DFT results

## 1T-PdSe2 in P-3m1, +2% uniaxial strain along [1-100], other dimensions held
WC results
density of electronic states g(E) within roughly 0.2 eV on either side of the Fermi level: 0.421 states/eV per atom
average Fermi velocity: 5.659 10⁵ m/s
E(ε) − E(0): 3.533 meV atom⁻¹
axial stress under uniaxial loading (tensile positive): 2.680 GPa

## trigonal Mo₄Cr₂Ta₃ in P3̄m1, +1.5% uniaxial strain along [1-100]
HSE06 results
density of electronic states g(E) within roughly 0.2 eV on either side of the Fermi level: 0.477 states/eV per atom
E(ε) − E(0): 2.069 meV atom⁻¹
axial stress under uniaxial loading (tensile positive): 2.622 GPa

## trigonal CoZnRbH₆ in P312
PBEsol+DMFT results
largest persistent d-electron local moment in the paramagnet: 0.000 Bohr magnetons
largest instantaneous d-shell magnetic moment: 1.186 Bohr magnetons

## ε-Ag3Sn in Pmmn
PBEsol results
atomic volume: 18.2 A^3/atom
measured: volume 18.49 Å³/atom (diffraction)

## CaHfS3 in R-3
r2SCAN results
atomic volume: 23.6 A^3/atom

## orthorhombic AgCu₃O₄ in Fmmm
LDA results
remark: doubtful: the average over energy may be far from the value at the Fermi level itself, and can even change the other way
density of electronic states g(E) within roughly 0.4 eV on either side of the Fermi level: 0.525 states/eV per atom

## orthorhombic SbPOCl₈ in Pnma, at 0.5 GPa
HSE06+D3(BJ) results
calculated E_gap: 3.37 eV

## CaPb2S3 in P-3m1
LDA results
remark: without LO-TO splitting
highest phonon wavenumber at q = 0 (without LO–TO splitting): 268 cm-1

## orthorhombic Ga₂MgO₄ in Cmce
HSE06 results
ΔE_f: -2.20 eV/atom

## tetragonal NiCo in P4/nmm
PET-OMat-S (machine-learned potential) results
atomic volume: 10.8 A^3/atom

## InTe, sheet, on the lattice of InSe
PBEsol results
calculated E_gap: 1.07 eV

## InSbSSe2 in P3m1, +1% uniaxial strain along [11-20]
M05-2X results
strong-absorption edge at α = 10 × 10⁴ cm⁻¹: 3.638 eV
R(589 nm): 27.19 %
refractive index at a wavelength of 589 nm: 3.179
589 nm extinction coefficient: 0.000
refractive index at a wavelength of 193 nm: 2.309
193 nm extinction coefficient: 3.431